Simulation summary

orthorhombic HfPSe(001) slab (space group Pnma)
functional: r2SCAN
electron work function: 4.89 eV

Ga$_3$InAs$_4$ deformed to +1.1% strain
functional: golden rule with model ε(q) on k·p from HSE with spin-orbit coupling, exact exchange interpolated by composition
log10 of the direct eeh Auger coefficient: -30.60 cm⁶/s

trigonal intermetallic LaYHf$_2$Be$_5$ (space group P-3m1)
functional: r2SCAN
magnetization M: 0.00 Bohr magnetons per atom

tetragonal intermetallic AcPt$_2$Sn$_2$(101) slab (space group I4/mmm)
functional: r2SCAN
surface formation energy: 1.02 J/m^2

InAs incorporating 47% GaAs and 10^18.17 zinc atoms per cm³, grown at 600 °C with anion share 0.6 under a hydrogen pressure of 10^−1 bar and subsequently heat-treated at 400 °C
functional: VASP (PBEsol with hybrid band edges)
remark: in holes, at the solubility limit
log₁₀(doping limit/cm⁻³): 19.46

cubic Laves phase LaPt$_2$
functional: PBE
magnetization M: 0.00 Bohr magnetons per atom

MgAl$_2$O$_4$ spinel
functional: r2SCAN
optical dielectric constant calculated with r2SCAN: 2.90
experiment: electronic permittivity 3 (from n squared)

rhombohedral Ca$_2$AsCl (space group R-3m)
functional: HSE06
theoretical VBM–CBM gap: 2.05 eV

GaSb-on-AlGa$_3$Sb$_4$ stack (AlGa$_3$Sb$_4$ strain +0%, cation-first sequence)
functional: PBEsol
unsigned barrier strain: 0.188 %

cubic K$_3$AsSe$_3$ (space group P2$_1$3)
functional: mBJ
theoretical mBJ band gap: 2.91 eV

MoSeBr (space group F-43m)
functional: r2SCAN+rVV10
theoretical VBM–CBM gap: 1.03 eV

NaCl-type NaH
functional: r2SCAN
mass density: 1.45 g/cm³
formation energy with respect to competing phases: -288 meV/atom
atomization energy per atom: 1.99 eV atom⁻¹
experiment: density 1.396 g/cm³ (rock-salt), cohesive energy 91.7 kcal/mol (atomization energy per formula unit)

YRhTe (space group F-43m)
functional: r2SCAN+rVV10
magnetization M: 0.00 Bohr magnetons per atom

C: diamond with 4 H added, in charge state −1, structure dd8465
functional: our DFT code (PBEsol)
net change in energy since the start: -1.70 eV

orthorhombic intermetallic Sc$_2$Zr$_3$IrPt$_2$ (space group Ama2)
functional: a learned potential, which relaxed it where DFT didn't
MLIP-relaxed volume: 19.19 A^3/atom
E$_{form}$ (relaxed and evaluated with an ML potential): -0.881 eV atom⁻¹
MLIP E$_{hull}$ (MLIP-relaxed structure): 36 meV/atom

Si: silicon with 3 O and 1 Si added, structure aae8f5
functional: our DFT code (PBEsol)
net change in energy since the start: -0.97 eV

orthorhombic GeS(100) slab
functional: HSE06, with the vacuum from r2SCAN+rVV10
HSE06 ionization potential: 5.11 eV
HSE06 electron affinity of the most stable surface: 3.40 eV
experiment: GeS (Pnma): electron affinity 4.11 eV (photoemission ionisation energy minus band gap); GeS (orthorhombic (GeS-type, Pnma)): ionisation energy 5.7 eV (photoemission)

Na3MgSbSe (space group P4/nmm)
functional: r2SCAN+rVV10
ΔH$_f$: -0.94 eV atom⁻¹

trigonal sodium barium vanadium oxide (NaBaVO$_4$) (space group P3m1)
functional: r2SCAN
mass density: 4.26 g/cm³
formation energy with respect to competing phases: 20 meV/atom
atomization energy per atom: 5.55 eV atom⁻¹

hexagonal barium yttrium gold germanide (BaYAu$_2$Ge$_2$) (space group P-6m2)
functional: PBE
average volume per atom: 24.7 A^3/atom

SnS doped to 10^19.72 cm⁻³ with sodium, grown at 550 °C in 10^−2 bar of hydrogen with the anion chemical potential a fraction 1 of the way from the anion-poor to the anion-rich limit, and subsequently annealed at 250 °C
functional: HSE (33% exact exchange) defect energies in mass action
remark: hydrogen from H2 or its compound with the anion, whichever gives it the lower chemical potential
decimal logarithm of the hole number density per cubic centimetre: 19.74
log₁₀(compensating charge density/cm⁻³): 15.73
supersaturation (μ − μ$_{sat}$): -0.0662 eV

rhombohedral potassium cobalt oxide (KCoO$_2$) (space group R-3m)
functional: r2SCAN+rVV10
magnetization M: 0.00 Bohr magnetons per atom

rhombohedral Li$_6$TlSbO$_6$ (space group R-3m)
functional: r2SCAN
ΔH$_f$: -1.88 eV atom⁻¹

plattnerite (PbO$_2$)
functional: r2SCAN
mass density: 9.39 g/cm³
atomization energy per atom: 3.80 eV atom⁻¹
Fermi-level density of states: 0.043 per eV per atom
experiment: density 9640 kg/m³ (298 K), cohesive energy 3.3235 eV per atom (tetragonal, 0 K)